Calculated properties

CrVB2 (Amm2); r²SCAN; net magnetization: 0.00 μB/atom
Tc3Y2Si (P63/mmc); r2SCAN+rVV10; net magnetization: 0.00 μB/atom
Si4BC4P (R3m); HSE06 with spin-orbit coupling where it matters, at 300 K; m*_DOS,h (HSE06): 1.39 mₑ
CaBaN4 (C2/m); r²SCAN; net magnetization: 0.00 μB/atom
Mg2TaN2 (P63/mmc), spin-orbit: if heavy; the Boltzmann equation for a metal (on r2SCAN's electron-phonon coupling, with PBEsol's spin-orbit correction); ρph(300 K): 17.04 uOhm cm; ρph(300 K) along the best-conducting direction (r2SCAN, SOC-corrected where applicable): 11.44 uOhm cm; resistivity along the most resistive direction divided by that along the least resistive (r²SCAN, any spin-orbit correction included): 71.54; electronic mean free path ℓ at T = 300 K from r²SCAN, with any spin–orbit coupling correction included: 12.7 nm; r2SCAN Drude scattering time τ of electrons at 300 K, including any SOC correction: 15.6 fs; electrical resistivity of a square nanowire 8 nm wide at 300 K (r2SCAN, with any SOC correction): 20.3 uOhm cm
Ti4ON4(100) surface (I4/m); GGA-PBEsol; work function: 4.00 eV
BeSi2S (R3m); r²SCAN; mass per unit volume: 2.27 g/cc; energy above the convex hull of competing phases: 269 meV per atom; cohesive energy per atom: 4.36 eV per atom
GaZnGeN3 (C2221); HSE; ΔHf: -0.34 eV per atom
ZrI2 (P63/mmc); HSE06+D3; average volume per atom: 28.4 Å3/atom; vs measured: ZrI2 (P21/m): volume 31.61 Å³/atom (diffraction)
CoNiAgO4 (Pbcm); r²SCAN; ΔHf: -0.97 eV per atom
CuAu-ordered AlGaN2, temperature: 300; Boltzmann equation in r2SCAN; average lattice thermal conductivity at 300 K (r2SCAN): 145.2 W/m-K; 300 K lattice thermal conductivity (LTC) in the lowest-κ direction from r2SCAN Boltzmann transport calculations: 118.61 W/m-K; κL,max/κL,min at 300 K (r2SCAN, BTE): 1.34; mean phonon Γ/ω at 300 K (r2SCAN BTE): 0.33 %; relative coherence contribution to the lattice thermal conductivity at 300 K (BTE, r2SCAN): 0.04 %
Ge2TeO6 (P-31m), gap: G0W0; the Bethe-Salpeter equation (on r2SCAN's bands); S1 exciton binding energy (BSE): 0.175 eV; splitting between the lowest singlet and the lowest bright exciton: 0.000 meV; energy of the first non-dark singlet exciton relative to the lowest singlet: 0.000 meV; first bright exciton's total oscillator strength: 1.36 per nm³; oscillator strength f of the lowest-energy bright exciton, maximized over light polarization: 2.0 per nm³
MoGa5 (I4/mcm); r²SCAN; average volume per atom: 17.8 Å3/atom
Li3Nb3MoRu4Ge4 (R3m), temperature: 300; Boltzmann equation in PET-MAD, on a structure that the potential relaxed and DFT didn't; Tr(κL)/3 at 300 K (BTE, ML interatomic potential): 15.73 W/m-K; lattice thermal conductivity along the most conductive direction at 300 K from the Boltzmann transport equation with a machine-learned potential: 17.26 W/m-K; lattice contribution to the thermal conductivity at 300 K, minimized over direction (Boltzmann equation, ML interatomic potential): 12.67 W/m-K; anisotropy factor κ_lat(max)/κ_lat(min) at T = 300 K from the BTE with MLIP force constants: 1.36; average isotopically pure lattice thermal conductivity at 300 K (BTE, machine-learning potential): 16.82 W/m-K; mean frequency-normalised phonon linewidth at 300 K from MLIP-based Boltzmann transport: 0.47 %
pyrite-type GeN2; r²SCAN; κph,a (300 K, r2SCAN BTE): 77.24 W/m-K; κL along b at 300 K (r2SCAN, phonon BTE): 77.24 W/m-K; phonon thermal conductivity along the c axis at 300 K from r2SCAN Boltzmann transport calculations: 77.24 W/m-K; cutoff MFP giving half of the total lattice thermal conductivity at 300 K by the BTE with the r2SCAN meta-GGA: 396.4 nm; mean κ_lat at 300 K with no phonon–isotope scattering (r2SCAN phonon BTE): 85.59 W/m-K; four-phonon scattering rate of heat-carrying phonons normalized to their total rate at 300 K (Boltzmann equation, r2SCAN functional): 1.7 %
Sc8C3S5(01-12) surface (R-3m); r²SCAN; surface energy: 0.87 J/m^2